AsScSe$_2$Te in R3m
functional: r²SCAN+D3(BJ)
electron effective mass: 0.28 m_e

titanium rhenium sulfide Ti3ReS8 in P-6m2, #187, at 0.5 GPa
functional: PBE+D3(BJ)
remark: doubtful
density of states within about 0.4 eV of the Fermi level: 0.410 states/eV per atom
spin polarisation near the Fermi level: 4.80 %

ordered ZnS$_{0.5}$Se$_{0.5}$ in P3m1, (0001) biaxial strain, ε = -1.5%
functional: PBE+D3
hole mass (harmonic mean over directions): 0.322 m_e

AlZrCN in P4/mmm, (001) biaxial strain, ε = +1.5%
functional: PET-OMAD-S (machine-learned potential)
energy relative to the unstrained cell: 8.001 meV/atom
mean in-plane stress, positive in tension: 7.350 GPa

CsMnH$_3$ in Pm$\bar{3}$m
functional: GGA-PBEsol
magnetic moment: 0.00 μB/atom

Hf$_2$V$_2$GeSi in P4mm
functional: GGA-PBE
density of states within about 0.2 eV of the Fermi level: 0.430 states/eV per atom

Pb2TiSnO6 in Pmm2
functional: GGA-PBE
volume: 13.8 Å³/atom

chalcopyrite silver aluminum sulfide
functional: r²SCAN
volume: 21.2 Å³/atom
expt.: volume 20.80 Å³/atom (diffraction)

Sr$_2$ZrRuO$_6$ in C2/m, ε_[001] = -2.4%, uniaxial
functional: SevenNet-0 (machine-learned potential)
volume: 13.4 Å³/atom

Nb$_2$CN in Pmmn
functional: PET-OMat-S (machine-learned potential)
volume: 11.3 Å³/atom

palladium
functional: GGA-PBEsol
density: 12.11 g/cm³
mean distance to the nearest neighbour: 2.743 Å
lattice constant a: 3.879 Å
mean distance from the Pd site to its 12 nearest neighbours: 2.743 Å
expt.: density 12 g/cm³ (near STP), a = 3.882 Å (fcc, 293 K)

ScTaAl2 in Pmn21, -2% biaxial strain in the (001) plane
functional: GGA-PBEsol
lattice constant a: 3.694 Å
lattice constant b: 7.312 Å
lattice constant c: 5.319 Å
density: 6.470 g/cm³
mean distance to the nearest neighbour: 2.612 Å
shortest distance from Ta to its first shell of neighbours: 2.658 Å

Ti$_2$GeO in Cmmm
functional: GGA-PBEsol
density of states within about 0.2 eV of the Fermi level: 0.365 states/eV per atom
mean Fermi velocity: 3.597 10⁵ m/s

cubic scandium nitride
functional: GGA-PBE
volume: 11.5 Å³/atom
expt.: volume 10.94 Å³/atom (diffraction)

MgYAuPb in F-43m, +2% biaxial strain in the (001) plane
functional: GGA-PBE
remark: without LO-TO splitting
highest zone-center phonon: 174 cm-1

BAlSb$_2$ in P$\bar{4}$m2, uniaxially strained by +2.4% along [110], zero transverse strain
functional: MACE-MPA-0 (machine-learned potential)
energy relative to the unstrained cell: 3.476 meV/atom
uniaxial stress, positive in tension: 1.942 GPa